At the MACE-MPA-0 (machine-learned potential) level, MgPb3SnTe5 [R3m] (R3m order with 29% unlike pairs) shows an average volume per atom of 33 Å^3/atom.
According to MACE-MPA-0 (machine-learned potential), the hafnium titanium niobium silicide HfTiNb2Si4 [Pmmm, No. 47] has an average volume per atom of 16 Å^3/atom.
According to r2SCAN meta-GGA, Sc2Pd2Pb [P4/mbm] (-1.5% biaxial strain in the (110) plane) has an a of 7.660 Å, a c-axis lattice parameter of 3.270 Å, a calculated density of 8.830 g/cm³, a mean NN distance of 2.806 Å, a minimum distance from Pb to its nearest neighbors of 2.990 Å and a longest Pb–X distance (X = first-shell neighbor) of 3.319 Å.
At the r2SCAN meta-GGA level, TiCu2Al [P4/mmm] shows an enthalpy of formation of -0.2 eV per atom.
According to DFT (PBEsol), TiSSe [I212121, No. 24] (+2% strain applied along the [010] axis) has an average volume per atom of 26 Å^3/atom.
At the LMBJ level, BaNa2GeSSe3 [Cm, No. 8] ((001) in-plane biaxial strain of +2%, no out-of-plane cell relaxation) shows an electron effective mass m* of 0.65 mₑ.
At the r2SCAN+D3(BJ) level, TaRe3S5Te3 [P3m1, No. 156] shows a density of states within about 0.4 eV of the Fermi energy of 0.692 states/eV per atom.
According to DFT (PBEsol), Zn2Sn2SiO8 [C2/m] has an enthalpy of formation of -1.8 eV per atom.
At the HISS+SOC level, ZrIr2Co [P4/mmm] (-3.6% biaxial strain in the (100) plane, other dimensions held) shows a theoretical electronic band gap of 0.0 eV.
According to r2SCAN meta-GGA, the sodium gold gallium fluoride Na2AuGaF6 [C2/m, No. 12] (-1% biaxial strain parallel to (100)) has an electron effective mass m* of 0.86 mₑ.
At the DFT (PBEsol) level, intermetallic Ag2CuRu2 [I4/mmm, No. 139] shows an elastic stiffness constant C33 of 218.2 GPa, an elastic stiffness constant C44 of 86.93 GPa, a Voigt-Reuss-Hill Poisson ratio ν_VRH of 0.303, a polycrystalline longitudinal sound velocity of 5.096 km/s, an aggregate shear-wave velocity VS of 2.711 km/s and an elastic-constant Debye temperature TD of 371.0 K.
According to r2SCAN meta-GGA, the hafnium niobium fluoride HfNbF6 [Fm-3m, No. 225] ((111) in-plane biaxial strain of +1%, no out-of-plane cell relaxation) has a theoretical electronic band gap of 0.0 eV.
According to r2SCAN-L, rock-salt CdO (+2% biaxial strain parallel to (110)) has a density of states within about 0.2 eV of the Fermi energy of 0.181 states/eV per atom, a mean Fermi velocity ⟨vF⟩ of 1.966 10⁵ m/s, a strain energy per atom of 6.365 meV atom⁻¹ and a direction-averaged in-plane stress σip (positive for tension) of 3.915 GPa.
At the DFT (PBEsol) level, CoNiAs [F-43m] shows an enthalpy of formation of -0.2 eV per atom.
According to AM05, the yttrium gallium hydride YGaH6 [Fm-3m, No. 225] has an average volume per atom of 14 Å^3/atom.
According to SCAN+rVV10, the strontium yttrium oxide Sr2YO3 [P-3m1, No. 164] (P3m1-ordered, unlike-pair fraction 33%) (remark: doubtful: it includes the strain energy of another functional's geometry) has a relative energy vs. the P-3m1 ordering with 33% heteroatomic pairs of -0.171 meV atom⁻¹.
At the DFT (PBEsol) level, intermetallic BaSrHgPb [F-43m, No. 216] shows a polycrystalline shear modulus in the Voigt-Reuss-Hill approximation of 18.79 GPa, an aggregate Young's modulus Y (VRH) of 46.86 GPa, an elastic stiffness constant C11 of 51.71 GPa, an elastic stiffness constant C12 of 20.44 GPa, an elastic stiffness constant C44 of 21.24 GPa and a Voigt-Reuss-Hill Poisson ratio ν_VRH of 0.247.
According to rev-vdW-DF2, CrPd2O6 [C2/m] (spins alternating (001) planes) has a net magnetization of 0.0 μ_B/atom.
According to rev-vdW-DF2, TaW3S5Te3 [P3m1, No. 156] (-1.5% biaxial strain parallel to (0001)) has a theoretical electronic band gap of 0.0 eV.
At the DFT (PBEsol) level, the rubidium copper tin germanide Rb2Cu6SnGe [R3m, No. 160] shows a density of states within about 0.2 eV of the Fermi energy of 0.305 states/eV per atom.
According to rVV10, C9H7N5 [P-1, No. 2] (remark: doubtful) has a directionally averaged hole effective mass (harmonic mean) of 4.166 mₑ.
At the HSE06 hybrid DFT level, Mg4Zn4S7Se [P3m1, No. 156] ((10-10) in-plane biaxial strain of +3%, no out-of-plane cell relaxation) shows a mean NN distance of 2.432 Å, a minimum distance from Se to its nearest neighbors of 2.538 Å and a longest Se–X distance (X = first-shell neighbor) of 2.647 Å.
At the DFT (PBEsol) level, the scandium manganese copper germanide Sc2MnCuGe4 [Amm2, No. 38] shows a density of states within about 0.2 eV of the Fermi energy of 0.542 states/eV per atom, a spin polarization ratio near the Fermi energy of -38.08 % and a highest spin magnetic moment among all atomic sites of 1.188 μ_B.
According to DFT (PBEsol), rock-salt VN [Fm-3m] (on the lattice of TiN) has a density of states within about 0.2 eV of the Fermi energy of 0.956 states/eV per atom, a mean Fermi velocity ⟨vF⟩ of 3.960 10⁵ m/s and a highest spin magnetic moment among all atomic sites of 0.000 μ_B.
According to DFT (PBEsol), Sr2VNbO6 [C2/m] (no spin) has an a of 9.587 Å, a lattice constant b of 5.535 Å, a c-axis lattice parameter of 5.536 Å, a calculated density of 5.748 g/cm³ and a mean NN distance of 2.092 Å.
According to vdW-DF2, a sheet of BiSbSeTe2 (remark: doubtful) has an electron affinity χ of 5.5 eV.
According to DFT (PBEsol), Ta2Mo3C2N3 [P3m1, No. 156] has a density of states within about 0.2 eV of the Fermi energy of 0.201 states/eV per atom.
According to r2SCAN meta-GGA, SrSi2-type BaSi2 (+0.75% biaxial strain parallel to (001)) has an average volume per atom of 26 Å^3/atom. Measurements on unstrained BaSi2 (P-3m1) find a volume of 25.20 Å³/atom (diffraction).
At the SevenNet-l3i5 (machine-learned potential) level, Co2Fe2Ni3 [Cm] (remark: without LO-TO splitting) shows an ω_max(Γ) of 262 cm-1.
According to optB88-vdW, the titanium gallium nitride Ti3GaN2 [P63/mmc, No. 194] has a density of states within about 0.4 eV of the Fermi energy of 0.494 states/eV per atom.
At the AK13 level, BaSrCa4P2As2 [I4mm, No. 107] shows an electron effective mass m* of 0.62 mₑ.
At the MACE-MPA-0 (machine-learned potential) level, the manganese nitride Mn3N [P-6m2, No. 187] shows an enthalpy of formation of -0.2 eV per atom. Experimentally, Mn3N (phase not stated) has a formation enthalpy of -31.2 kcal/mol (298 K).